First-principles data

ordered In0.5Ga0.5N in Pna21 by DFT-r2SCAN => density 6.600 g/cm³, mean distance to the nearest neighbour 2.001 Å, lattice constant a 5.812 Å, lattice constant b 6.750 Å, lattice constant c 5.453 Å, shortest distance from Ga to another atom 1.946 Å
Co2RuO4 in Imma, uniaxial [010] strain of -2% by CHGNet 0.3.0 (machine-learned potential) => volume 10.4 Å³/atom
L11 PtCu, biaxial ε∥ = +1%, (0001) plane by DFT (LDA) => volume 13.3 Å³/atom
IrPtO4 in Pmmm, -1.5% biaxial strain in the (001) plane by DFT-PBE => longest distance from Pt to its first shell of neighbours 2.018 Å, strain normal to the (001) plane 0.873 %
SnO, 2D slab, εxx = +4.8%, other strain components zero, x ∥ shortest lattice vector by DFT-r2SCAN (remark: doubtful) => hole mass (harmonic mean over directions) 3.528 m_e
ordered Cd0.5Zn0.5GeO3 in R3 by DFT-PBEsol => density 6.516 g/cm³, mean distance to the nearest neighbour 1.931 Å, lattice constant a 5.071 Å, lattice constant c 14.39 Å, mean distance from the Ge site to its 6 nearest neighbours 1.919 Å
ordered In0.25Ga0.25Al0.5N in I-4, at 2.5 gigapascals by DFT-PBE => calculated band gap 2.18 eV
cubic perovskite CsCdF3 in Pm-3m by PBE+D4 => calculated smallest direct gap 4.185 eV
4H-SiC, uniaxial [0001] strain of +1% by DFT-PBE => static permittivity 10.6; vs lab value: unstrained SiC (4H, P63mc): static permittivity 9.7 (300 K)
ordered Hf0.5Ti0.5O2 in P-4m2 by revPBE (remark: doubtful) => mean electron mass 1.17 m_e
Föppl-structure LiO, uniaxial ε_[11-20] = +1.6%, ε⊥ = 0 by PET-OMat-S (machine-learned potential) => energy relative to the unstrained cell 1.006 meV/atom, uniaxial stress, positive in tension 2.454 GPa
tetragonal rutile SnO2, uniaxial ε_[001] = -3%, ε⊥ = 0 by DFT-PBEsol (remark: without LO-TO splitting) => top optical phonon 768 cm-1; vs lab value: unstrained SnO2 (rutile, P42/mnm): highest zone-centre phonon 779.2 cm⁻¹ (powder, Raman)